Computed values

HSE06+D3(BJ) run on GaIBr (C2/m) (remark: doubtful: the cell and its end members may not have kept one structure) finished: energy of mixing from GaI2 and GaBr2 in the C2/m structure = 8.553 meV/atom
MACE-MPA-0 (machine-learned potential) run on NbPdGe (P-62m) finished: volume = 16.0 Å³/atom
SevenNet-0 (machine-learned potential) run on Ba₄As₂BrI (R-3m) finished: formation energy = -1.62 eV/atom
DFT-HSE06 run on Sc4Co (I4/m), +1% biaxial strain in the (100) plane, other dimensions held finished: calculated band gap = 0.00 eV
PET-OMAD-S (machine-learned potential) run on CaMgBi (I4/mmm) (remark: without LO-TO splitting) finished: highest zone-center phonon = 228 cm-1
SG4 run on delafossite PdCoO₂ (R-3m) finished: density of states within about 0.2 eV of the Fermi level = 0.185 states/eV per atom, mean Fermi velocity = 4.597 10⁵ m/s
DFT-r2SCAN run on PdLiIn₂ (Fm-3m) finished: volume = 17.6 Å³/atom
DFT-r2SCAN run on Cd₂MgCaSe₄ (P2/m) (remark: doubtful) finished: static dielectric constant = 27.6
DFT-HSE06 run on LiLaTe2 (P3m1) finished: calculated band gap = 2.32 eV
DFT-HSE06 run on FeAuF₆ (R-3), -0.8% (10-10) biaxial strain finished: lowest optical phonon at the zone centre (negative if imaginary) = 90.31 cm⁻¹
EAM (force field) run on Ta₃TiMo₂ (P4/mmm) (remark: without LO-TO splitting) finished: highest zone-center phonon = 241 cm-1
PBEsol+DMFT run on ZnV2Ga4 (I4/mmm) finished: largest lasting moment of a d shell in the paramagnet = 0.502 μB, largest instantaneous moment of a d shell = 1.965 μB, mass enhancement of the quasiparticles = 1.506
DFT-PBEsol run on SrPdCu₄ (F-43m) finished: lowest optical phonon at the zone centre (negative if imaginary) = 81.19 cm⁻¹
PET-OMAD-S (machine-learned potential) run on CsBeP (P6₃/mmc) finished: shear modulus (Hill average) = 35.97 GPa, Young's modulus (Hill average) = 82.96 GPa, elastic constant C11 = 112.7 GPa, elastic constant C12 = 18.38 GPa, elastic constant C13 = 4.98 GPa, elastic constant C33 = 83.20 GPa
DFT-HSE06 run on Cd₆S₂Te₃Se (P1) finished: calculated smallest direct gap = 1.450 eV, hole mass (harmonic mean over directions) = 0.303 m_e
DFT-PBEsol run on YTiNO₂ (I2₁2₁2₁) finished: electron effective mass = 0.75 m_e
DFT (LDA) run on Nb₃AsN (Pm-3m) finished: volume = 14.4 Å³/atom
LAK run on CrIr₃ (Pm-3m), -0.75% (110) biaxial strain finished: density of states within about 0.2 eV of the Fermi level = 0.624 states/eV per atom, mean Fermi velocity = 6.134 10⁵ m/s, spin polarisation near the Fermi level = 43.42 %, largest spin moment on one atom = 2.600 μB
PBEsol+D3(BJ) run on Cu₂GaBSe₄ (I-4) finished: electron effective mass = 0.11 m_e
DFT-HSE06 run on Sr₂Cu₂CdO₂Se₂ (I4/mmm) finished: calculated smallest direct gap = 1.841 eV, hole mass (harmonic mean over directions) = 0.572 m_e, shear modulus (Hill average) = 33.58 GPa, Young's modulus (Hill average) = 87.07 GPa, elastic constant C11 = 157.9 GPa, elastic constant C12 = 64.82 GPa
DFT-PBEsol run on LaYCoNiSe6 (R3) finished: volume = 19.8 Å³/atom
PET-OMAD-S (machine-learned potential) run on ZnS (P6₃mc), uniaxial [1-100] strain of +1% finished: volume = 19.3 Å³/atom [experiment: unstrained ZnS (16-layer polytype, P63mc): volume 19.78 Å³/atom (diffraction)]
rVV10 run on Al₂S₂ClBr (Cm), +2.4% (010) biaxial strain, out-of-plane dimension fixed (remark: without LO-TO splitting) finished: highest zone-center phonon = 535 cm-1
r²SCAN+D3(BJ) run on Ba₃La₄O₉ (R32) finished: volume = 19.6 Å³/atom
PET-OMat-S (machine-learned potential) run on MgY₂Ag (P4mm) finished: lowest optical phonon at the zone centre (negative if imaginary) = 90.21 cm⁻¹
BEEF-vdW run on Ba₂InO₃Cl (P4/nmm) finished: volume = 20.2 Å³/atom
r²SCAN+D3(BJ) run on AuPd3 (I4/mmm) finished: density of states within about 0.2 eV of the Fermi level = 1.494 states/eV per atom, mean Fermi velocity = 2.480 10⁵ m/s
rVV10 run on ZrW₃S₇Se (P3m1) finished: lowest optical phonon at the zone centre (negative if imaginary) = 20.28 cm⁻¹
rev-vdW-DF2 run on h-BN, -1.2% (0001) biaxial strain finished: calculated band gap = 4.19 eV [experiment: unstrained BN (hexagonal, P63/mmc): band gap 6.4 eV (approximate)]
PBEsol+D3(BJ) run on B4P3Sb (P3m1), +1% uniaxial strain along [1-100], other dimensions held finished: energy relative to the unstrained cell = 1.114 meV/atom, uniaxial stress, positive in tension = 2.885 GPa
DFT-PBEsol run on HfMo₂C₂N (P3m1) finished: resistivity times mean free path, ρλ (along c) = 151.0 10⁻¹⁶ Ω m²
HLE16 run on BaSe₃ (Cmcm) finished: hole mass (harmonic mean over directions) = 1.159 m_e